In4SiTe3Se (Pa-3) / r2SCAN+rVV10 / enthalpy of formation -0.38 eV atom⁻¹
Ir2RhCo3 (P-62m) / DFT-r2SCAN / enthalpy of formation 0.01 eV atom⁻¹
AlNaS2 (R-3m) / DFT-HSE06 / calculated bandgap energy 3.56 eV
ReRh (Pmma) / DFT-PBEsol / K_0 361 GPa
Re3ZnN6 (P6_3/mcm) / DFT-r2SCAN / modulus of rigidity 69 GPa / Young's modulus (Y) 184 GPa
V2Ca3O8 (R-3c) / DFT-r2SCAN / enthalpy of formation -3.09 eV atom⁻¹ [measured: V2Ca3O8 (R3c): formation enthalpy -3780 kJ/mol (298 K, thermochemical tables)]
Mg4Se3Br2 (Fdd2) / r2SCAN+rVV10 / magnetization M 0.00 μB/atom
Ga3Ni2Sb (R3m), (01-12) surface, without spin polarization / DFT-r2SCAN / surface energy γ 0.99 J m⁻²